{"formula": "orthorhombic HfWF3", "sg": "No. 47", "xc": "r2SCAN meta-GGA", "bulk modulus [GPa]": 79}
{"formula": "Eu2NBr", "sg": "P-3m1", "xc": "r2SCAN meta-GGA", "remark": "the magnetic order is undecided", "maximum local magnetic moment [Bohr magnetons]": 6.66, "magnetisation μ0M [T]": 1.83, "Fermi-level spin polarization magnitude [%]": 100, "lowest energy among non-FM spin configurations, referenced to FM [meV per magnetic atom]": 3}
{"formula": "Ba3Er4O9", "sg": "R3", "xc": "HSE06 hybrid DFT", "remark": "4f moments left out", "net spin moment [Bohr magnetons per atom]": 0.00}
{"formula": "triclinic ZnMo3Se4", "sg": "No. 1", "xc": "r2SCAN meta-GGA", "modulus of rigidity [GPa]": 35, "Young's modulus E [GPa]": 91}
{"formula": "InBF4", "sg": "I41/amd", "xc": "HSE06 hybrid DFT", "calculated minimum direct band gap [eV]": 5.36}
{"formula": "cubic Ca2Ge", "sg": "No. 225", "case": "temperature: 900, doping: 20", "xc": "r2SCAN meta-GGA", "electron m*_cond at n = 10²⁰ cm⁻³ and 900 K [m₀]": 0.62, "complexity factor Nv*K* at an electron doping level of 10²⁰ cm⁻³ and T = 900 K": 2.3, "doping-optimised n-type power factor along the most favourable axis at 900 K for a 10 fs scattering time [μW/(cm K²)]": 40.4, "transport effective mass of holes for p = 10²⁰ cm⁻³ at 900 K [m₀]": 4.01, "Nv*K* for holes (p = 10²⁰ cm⁻³, T = 900 K)": 2.9, "maximum p-type power factor along the best axis at 900 K (τ = 10 fs) [μW/(cm K²)]": 67.2}
{"formula": "tetragonal BeGa2Te4", "sg": "No. 82", "xc": "r2SCAN meta-GGA", "net spin moment [Bohr magnetons per atom]": 0.00}
{"formula": "cuprite Cu2O", "xc": "DFT (PBE)", "heat of formation [eV/atom]": -0.39, "expt.": "formation enthalpy = -170.8 kJ/mol (298 K)"}
{"formula": "rhombohedral BiFeO3", "xc": "HSE06 hybrid DFT", "volume per atom [Å^3/atom]": 12.6, "expt.": "volume = 12.46 Å³/atom (298 K, diffraction)"}
{"formula": "tetragonal CsTlI4", "sg": "No. 82", "xc": "DFT (PBE)", "volume per atom [Å^3/atom]": 55.3}
{"formula": "monoclinic CoVO3(PO4)", "sg": "No. 4", "xc": "r2SCAN+U", "net spin moment [Bohr magnetons per atom]": 0.00}
{"formula": "Ba3SrAl8O16", "sg": "P312", "xc": "r2SCAN meta-GGA", "mass per unit volume [g/cm3]": 3.93, "E_compound − E_competing phases [meV per atom]": 22, "cohesive energy Ec [eV/atom]": 6.24}
{"formula": "tetragonal RbTlO2", "sg": "No. 122", "xc": "r2SCAN meta-GGA", "mass per unit volume [g/cm3]": 6.66, "E_compound − E_competing phases [meV per atom]": 40, "cohesive energy Ec [eV/atom]": 3.21}
{"formula": "cubic Ca4Co3H12", "sg": "No. 229", "xc": "r2SCAN meta-GGA", "heat of formation [eV/atom]": -0.54}
{"formula": "tetragonal BaAu2Se2", "sg": "No. 92", "xc": "r2SCAN meta-GGA", "calculated band gap [eV]": 1.66}
{"formula": "KAgFe2Te4", "sg": "P2", "xc": "r2SCAN+rVV10", "volume per atom [Å^3/atom]": 32.8}
{"formula": "tetragonal CsCeNb2O7", "sg": "No. 123", "xc": "r2SCAN meta-GGA", "mass per unit volume [g/cm3]": 5.52, "E_compound − E_competing phases [meV per atom]": 19, "cohesive energy Ec [eV/atom]": 6.47}
{"formula": "monoclinic Cs2NaTaS4", "sg": "No. 15", "xc": "HSE06 hybrid DFT", "calculated band gap [eV]": 3.88}
{"formula": "monoclinic CrSbO4", "sg": "No. 14", "xc": "a learned potential, on a structure that the potential relaxed and DFT didn't", "equilibrium volume V0 from ML force field relaxation only (no DFT relaxation) [Å^3/atom]": 11.47, "MLIP formation energy (MLIP-relaxed structure, no DFT relaxation) [eV/atom]": -1.891, "energy relative to competing phases from a machine-learning potential, on a geometry optimized with the potential but not with DFT [meV per atom]": 89}
{"formula": "rhombohedral Ni2Pt3O8", "sg": "No. 166", "xc": "r2SCAN meta-GGA", "modulus of rigidity [GPa]": 55, "Young's modulus E [GPa]": 140}
{"formula": "triclinic LiCaC2N", "sg": "No. 1", "xc": "DFT (PBEsol)", "net spin moment [Bohr magnetons per atom]": 0.00}
{"formula": "β-SrBr2", "sg": "No. 225", "xc": "r2SCAN+rVV10", "mass per unit volume [g/cm3]": 4.14, "E_compound − E_competing phases [meV per atom]": 19, "cohesive energy Ec [eV/atom]": 4.04, "expt.": "SrBr2 (P4/n): cohesive energy = 271.8 kcal/mol, or 3.929 eV per atom (298 K); SrBr2 (tetragonal, P4/n): density = 4.216 g/cm³ (298 K)"}
{"formula": "Lu3TlAs2S2", "sg": "R-3m", "xc": "rev-vdW-DF2", "mass per unit volume [g/cm3]": 8.21, "E_compound − E_competing phases [meV per atom]": 8}
{"formula": "monoclinic WNi2Ir2", "sg": "No. 12", "xc": "r2SCAN meta-GGA", "net spin moment [Bohr magnetons per atom]": 0.15}